PBE+D3 predicts that the GaAl2Sb2As (100) surface [#44] (t_film = 8.6 Å) has a conduction band minimum below the vacuum level of 3.8 eV.

r2SCAN meta-GGA predicts that the (111) surface of Cu2O [Pn-3m] (7.3 Å film) has a conduction band minimum below the vacuum level of 4.1 eV. When Cu2O (cuprite, Pn-3m) is measured, the electron affinity is 3.1 eV (300 K, approximate).

DFT (PBE) predicts that the zinc-blende carborundum (110) surface (film thickness: 4.6 Å, termination: H) has a conduction band minimum below the vacuum level of 2.3 eV.

DFT (PBE) predicts that a two-dimensional structure of ZrSeTe [#160] (3-layer) has a conduction band minimum below the vacuum level of 5.2 eV.

HSE06@PBE predicts that a (110)-oriented surface of K2RbCl3 (potassium rubidium chloride) [#139] (t_film = 9.5 Å) has a conduction band minimum below the vacuum level of 1.0 eV.

HSE06@PBE predicts that a (10-10)-oriented surface of Ga5AlN6 (gallium aluminum nitride) [#157] (t_film = 9.5 Å) has a conduction band minimum below the vacuum level of 3.5 eV.

HSE06@PBE gives a (110) thin film of InAs (indium monoarsenide) (approx. thickness 9 Å, Sb instead of the outermost As) a conduction band minimum below the vacuum level of 3.6 eV.

DFT (PBE) predicts that the ordered Ga0.75Al0.25N (010) surface [#8] (t_film = 7.9 Å) has a conduction band minimum below the vacuum level of 3.6 eV.

HSE06@PBE predicts that a sheet of NbSeSBr2 [C2/m] (1 layer) has a conduction band minimum below the vacuum level of 3.8 eV.

r2SCAN meta-GGA gives the (010) surface of MgGeP2 [Pna21] (16.3 Å film) a conduction band minimum below the vacuum level of 4.0 eV.

DFT (PBEsol) gives the (11-20) surface of SrAl2Si2 [P-3m1] (4.2 Å film) a conduction band minimum below the vacuum level of 3.4 eV.

DFT (PBE) gives the (11-20) surface of GaAlNAs [P3m1] (7.1 Å film) a conduction band minimum below the vacuum level of 4.0 eV.

DFT (PBE) gives the zinc-blende gallium bismide (110) surface [#216] (t_film = 9.0 Å) a conduction band minimum below the vacuum level of 3.9 eV.

DFT-LDA predicts that the SiGe5C6 (10-10) surface [#157] (t_film = 14.3 Å) has a conduction band minimum below the vacuum level of 4.4 eV.

HSE06 hybrid DFT predicts that the (010) surface of BiSeI [Pnma] (8.4 Å film) has a conduction band minimum below the vacuum level of 4.0 eV. Experiment gives BiSeI (Pnma) an electron affinity of 4.1 eV (film, UPS ionisation energy minus the measured optical gap).

MS2 predicts that a (110)-oriented surface of GaP (gallium monophosphide) (t_film = 11.7 Å) has a conduction band minimum below the vacuum level of 4.2 eV. In the lab, the (110) surface of GaP (F-43m) shows an electron affinity of 3.45 eV (single crystal, (110) face, cleaved surface, approximate preliminary value, photoemission).

PBE0@PBE gives the beta-cristobalite silicon(IV) oxide (110) surface [#122] (t_film = 10.7 Å) a conduction band minimum below the vacuum level of 3.7 eV. In the lab, SiO2 (amorphous) shows an electron affinity of 0.9 eV (300 K, approximate).

PBE0@PBE gives the cubic CsO4Cl (110) surface [#216] (t_film = 11.4 Å) (remark: doubtful: the cells may differ in a second way, such as a distortion that only some of them made, so their differences needn't come from the stated change) a conduction band minimum below the vacuum level of 1.0 eV.

PBE+D3(BJ) gives a two-dimensional structure of LiPO2H2 [#12] (2-layer) a conduction band minimum below the vacuum level of 0.9 eV.

DFT (PBEsol) predicts that a (001)-oriented surface of stranskiite (CuZn2As2O8) (t_film = 6.3 Å) has a conduction band minimum below the vacuum level of 6.5 eV.

PBEsol+D3(BJ) predicts that a sheet of Bi3SbTe6 [Pm] (1 layer) has a conduction band minimum below the vacuum level of 4.4 eV.

HSE06 hybrid DFT predicts that a (001)-oriented surface of Sb2O3 (antimony sesquioxide) [#56] (t_film = 10.8 Å) has a conduction band minimum below the vacuum level of 3.1 eV.

PBEsol+D3 gives a two-dimensional structure of InS (indium(II) sulfide) [#194] (3-layer) a conduction band minimum below the vacuum level of 4.9 eV.

PBE+D3 predicts that the B1 barium monoselenide (001) surface (t_film = 13.3 Å) has a conduction band minimum below the vacuum level of 2.3 eV. Measurements on BaSe (cubic, Fm-3m) find an electron affinity of 0.95 eV (298 K).